Calculated properties

tantalum metal (Fm3̄m, no. 225) by CHGNet 0.3.0 (machine-learned potential) (remark: doubtful: the cell is unstable against strain in DFT) → C11 110.7 GPa, C12 141.8 GPa, C44 34.12 GPa
α-lead monoxide by GW (G0W0@PBE) → calculated minimum direct energy gap 2.230 eV; vs expt.: smallest direct gap 2.84 eV (300 K, optical absorption)
Mn2AsCl (P4mm) by LDA (remark: not the ground state) → ΔH_f -0.1 eV atom⁻¹
scandium niobate (Cmmm, no. 65), +2.4% shear strain between [100] and [001] by r²SCAN → electron effective mass 0.87 m0
Li₂HfMoO₄ (P6̄m2, no. 187) by PBEsol → ΔH_f -2.2 eV atom⁻¹
Cs₃FeF₅ (P4/mbm, no. 127) by r²SCAN → calculated k-mesh bandgap (can be wider than the actual bandgap, values under 0.1 eV given as 0) 2.19 eV
ordered WS₁.₅Se₀.₅ (P3m1, no. 156), +2.4% biaxial strain in the (0001) plane by PBE+D3(BJ) → calculated electronic band gap 0.5 eV
ordered Ba₀.₅Sr₀.₂₅Ca₀.₂₅TiO₃ (I4/mmm, no. 139), -3% biaxial strain in the (110) plane by PET-OMAD-S (machine-learned potential) → cell volume per atom 12 A^3/atom
ordered AuCl₀.₅Br₀.₅ (I4₁md, no. 109), -2.4% biaxial strain in the (001) plane by SevenNet-0+D3(BJ) (machine-learned potential) → elastic strain energy 2.728 meV/atom, average of the two in-plane principal stresses (tension taken as positive) -0.686 GPa
RuIn₃ (P4₂/mnm, no. 136) by PBEsol → cell volume per atom 22 A^3/atom
VNb₂TaC₄ (R3m, no. 160), +1% uniaxial strain along [0001] by PBE → a-axis lattice constant 3.117 angstrom, cell parameter along the c axis 30.68 angstrom, D_calc 8.986 g/cm³, average nearest-neighbour interatomic distance 2.195 angstrom, shortest V–neighbor distance in the first coordination shell 2.138 angstrom, longest V–X distance (X = first-shell neighbor) 2.158 angstrom
HfSeS (P3̄m1, no. 164), +3% biaxial strain in the (0001) plane by optB88-vdW → calculated electronic band gap 0.7 eV
FeNiB2 (Pmn21), -1% biaxial strain in the (001) plane by PBEsol → elastic strain energy 2.508 meV/atom, average of the two in-plane principal stresses (tension taken as positive) -5.367 GPa
BTO (Amm2, no. 38), +1.5% uniaxial strain along [010] by PBE → calculated minimum direct energy gap 3.015 eV; vs expt.: unstrained BaTiO3 (tetragonal, P4mm): smallest direct gap 3.13 eV (single crystal, 298 K, from k^2 extrapolation, optical absorption edge)
ordered Hf₀.₂₅Zr₀.₇₅O₂ (Pmm2, no. 25) by vdW-DF-cx → electron effective mass 0.82 m0
AgCu₅Sn₂ (Pmm2, no. 25), -0.8% biaxial strain in the (001) plane by PBEsol → density of states within about 0.2 eV of the Fermi energy 0.259 states/eV per atom, average of the two in-plane principal stresses (tension taken as positive) -1.046 GPa